{"formula": "Ga2Mg2O5", "sg": "R3m", "xc": "LDA", "V/N [Å3/atom]": 10.6}
{"formula": "ScTaO4", "sg": "I-4m2", "xc": "SCAN", "V/N [Å3/atom]": 13.1}
{"formula": "MgO3Zn2", "sg": "P3m1", "case": "+4.5% biaxial strain in the (0001) plane", "xc": "r2SCAN", "V/N [Å3/atom]": 12.5}
{"formula": "CuTi4Zn", "sg": "P4/mmm", "xc": "r2SCAN", "V/N [Å3/atom]": 15.6}
{"formula": "TiSe2", "sg": "P21/c", "xc": "SevenNet-0+D3(BJ) (machine-learned potential)", "remark": "doubtful: it relaxed to a cell whose proportions differ from the given one's by over 8%", "V/N [Å3/atom]": 19.6, "expt.": "TiSe2 (P-3m1): volume 21.60 Å³/atom (diffraction)"}
{"formula": "Pb3HgTe4", "sg": "Cmmm", "xc": "PBEsol", "V/N [Å3/atom]": 31.8}
{"formula": "Sr2AuBiO6", "sg": "C2/m", "xc": "r2SCAN", "V/N [Å3/atom]": 15.1}
{"formula": "TiRhAg2", "sg": "I4/mmm", "xc": "SCAN+rVV10", "V/N [Å3/atom]": 15.4}
{"formula": "Nb4B2SnGe", "sg": "P-6m2", "xc": "PET-MAD-S 1.6 (machine-learned potential)", "V/N [Å3/atom]": 15.6}
{"formula": "CaCu2Hf", "sg": "P4/mmm", "xc": "r2SCAN+rVV10", "V/N [Å3/atom]": 18.9}
{"formula": "AlGa2NAs2", "sg": "Imm2", "xc": "LDA", "V/N [Å3/atom]": 17.7}
{"formula": "FrO2Pd", "sg": "Cmcm", "xc": "r2SCAN", "V/N [Å3/atom]": 25.3}
{"formula": "Ba2IrO4", "sg": "I4/mmm", "case": "-0.5% biaxial strain in the (110) plane", "xc": "r2SCAN", "V/N [Å3/atom]": 15.2}
{"formula": "AlInN4Sc2", "sg": "Pm", "case": "+2% uniaxial strain along [010]", "xc": "MACE-MPA-0 (machine-learned potential)", "V/N [Å3/atom]": 13.7}
{"formula": "Li5Cl4F", "sg": "R-3m", "xc": "vdW-DF2", "V/N [Å3/atom]": 15.6}
{"formula": "SnPtS3Se", "sg": "Cm", "case": "+2% uniaxial strain along [001]", "xc": "rVV10", "V/N [Å3/atom]": 22.8}
{"formula": "CN3NbZr3", "sg": "Pmm2", "xc": "HSE06", "V/N [Å3/atom]": 11.7}
{"formula": "MgO5TiZr", "sg": "Cmc21", "case": "at 4 GPa", "xc": "PET-OMat-S+D3(BJ) (machine-learned potential)", "V/N [Å3/atom]": 12.2}
{"formula": "Al2Ru", "sg": "I4/mmm", "case": "+0.75% uniaxial strain along [001]", "xc": "r2SCAN", "V/N [Å3/atom]": 13.8}
{"formula": "HfMoTaW", "sg": "F-43m", "xc": "mBEEF", "V/N [Å3/atom]": 16.8}
{"formula": "SrTa2O6", "sg": "P-31m", "xc": "r2SCAN", "V/N [Å3/atom]": 14.5, "expt.": "SrTa2O6 (Pnma): volume 13.12 Å³/atom (diffraction)"}
{"formula": "CaWO4", "sg": "P2/c", "xc": "AM05", "V/N [Å3/atom]": 12.9, "expt.": "CaWO4 (I41/a): volume 13.04 Å³/atom (298 K, diffraction)"}
{"formula": "Al2As2B2NP", "sg": "P1", "xc": "HSE06", "V/N [Å3/atom]": 14.1}
{"formula": "AsCuSeSi", "sg": "R3m", "xc": "PBEsol", "V/N [Å3/atom]": 20.4}